Computed values

[r²SCAN+D4] PNH3Cl3 (P1), treated as non-magnetic: calculated band gap = 3.48 eV
[r²SCAN+rVV10] GdNiGa4 (Cmcm): magnetic moment = 0.00 Bohr magnetons per atom
[HSEsol] TlGe3SbTe5 (R3m): calculated minimum vertical gap between the valence and conduction bands = 0.75 eV, mass density = 6.83 g/cm³, E_compound − E_competing phases = 19 meV/atom
[GGA-PBEsol] HfTi4In5 (P4/m): magnetic moment = 0.00 Bohr magnetons per atom
[r²SCAN+rVV10] KH2AsO4 (Fdd2): magnetic moment = 0.00 Bohr magnetons per atom
[r²SCAN+D4] BiPtTe5Br3 (Cc): magnetic moment = 0.00 Bohr magnetons per atom
[r²SCAN+rVV10] Cs2SO4 (P63mc): atomic volume = 20.0 A^3/atom [measured: Cs2SO4 (Pnma): volume = 20.13 Å³/atom (diffraction)]
[r²SCAN] LuTaOs2 (Fm-3m), no spin: atomic volume = 16.9 A^3/atom
[r²SCAN] AgNiF4 (P21/c): calculated band gap = 0.00 eV
[r²SCAN] Ni2CuSn (Fm-3m): magnetic moment = 0.00 Bohr magnetons per atom
[r²SCAN+D4] C3H3S2I (Cmcm): magnetic moment = 0.00 Bohr magnetons per atom
[r²SCAN] NaLuHf2O4F4 (I-42m): formation enthalpy = -3.75 eV per atom